crystal & symmetry & system & theory & remark & calculated bandgap [eV] & measured \\
\hline
rhombohedral ordered Zr$_{0.25}$Ti$_{0.75}$Te$_{2}$ & R$\bar{3}$m, no. 166 & -1.5% [1$\bar{1}$00] uniaxial strain & OFR2 & - & 0.00 & - \\
monoclinic Cd$_{3}$Zn$_{3}$S$_{2}$Te$_{4}$ & Cm, no. 8 & +1% (001) biaxial strain & DFT-HSE06 & - & 1.05 & - \\
Zn4SeS2Te & Cm & +3.6% uniaxial strain along [100], other dimensions held & DFT-HSE06 & - & 1.48 & - \\
PbN3Cl & P21/m & +0.8% uniaxial strain along [001] & DFT-r2SCAN & - & 3.23 & - \\
cubic Sc$_{2}$IrCu & Fm$\bar{3}$m, no. 225 & - & HISS & - & 0.00 & - \\
orthorhombic WSbO$_{4}$ & Pnc2, no. 30 & - & DFT-PBEsol & - & 0.00 & - \\
monoclinic Na$_{2}$ZrO$_{3}$ & C2/c, no. 15 & same cell size and shape as Na$_{2}$TiO$_{3}$ & PBEsol+U & - & 3.98 & - \\
zinc-blende CdTe & F$\bar{4}$3m, no. 216 & +1% (110) biaxial strain & DFT (LDA) & - & 0.58 & unstrained CdTe (zincblende, F-43m): band gap 1.4 eV \\
rhombohedral ZnAg & R$\bar{3}$m, no. 166 & same cell size and shape as AuAg & DFT-HSE06 & - & 0.00 & unstrained ZnAg (phase not stated): band gap 0 eV (metallic, no gap) \\
tetragonal PtZn$_{2}$ & I4/mmm, no. 139 & same cell size and shape as PtAu$_{2}$ & AM05 & - & 0.00 & - \\
Mg2NiAu & Fm-3m & on the lattice of Mg2NiCu & vdW-DF2 & - & 0.00 & - \\
rhombohedral BaPtAl$_{2}$ & R3m, no. 160 & - & DFT-HSE06 & - & 0.00 & - \\
orthorhombic Si$_{2}$N$_{2}$O & Cmc2$_{1}$, no. 36 & - & LDA+U & - & 5.13 & - \\
monoclinic MnFe$_{2}$S$_{4}$ & C2/m, no. 12 & - & DFT-r2SCAN & doubtful: it relaxed to a cell whose proportions differ from the given one's by over 8% & 0.00 & - \\
rhombohedral Ti$_{2}$Os$_{3}$P$_{2}$ & R3m, no. 160 & - & r2SCAN0+SOC & - & 1.21 & - \\
monoclinic BaSr$_{5}$Se$_{3}$Te$_{3}$ & Cm, no. 8 & - & DFT-r2SCAN & - & 2.17 & - \\
rhombohedral ZrSeHCl & R3m, no. 160 & - & rVV10 & - & 1.80 & - \\
zinc-blende BeS & F$\bar{4}$3m, no. 216 & - & DFT (LDA) & - & 2.85 & band gap 5.5 eV \\
monoclinic Cs$_{2}$Te$_{5}$ & C2/m, no. 12 & - & WC & - & 0.50 & - \\
tetragonal LaSO & I4/mmm, no. 139 & - & PBEsol0 & - & 3.64 & LaSO (Cmce): optical gap 2.56 eV (the onset of absorption within the sulphur pairs, at an unstated temperature, by diffuse reflectance, on a powder) \\
monoclinic LaLuY$_{2}$O$_{6}$ & Pm, no. 6 & -1% [100] uniaxial strain & DFT-HSE06 & - & 5.43 & - \\
monoclinic LiC$_{2}$O$_{2}$ & C2/m, no. 12 & -1% (010) biaxial strain & DFT-PBEsol & - & 2.10 & - \\
tetragonal LuScAs$_{2}$O$_{8}$ & I$\bar{4}$m2, no. 119 & under +3% shear between [001] and [100] & DFT-PBEsol & - & 3.79 & - \\
orthorhombic Ga$_{2}$AlPAs$_{2}$ & Imm2, no. 44 & - & evGW@r2SCAN & - & 2.17 & - \\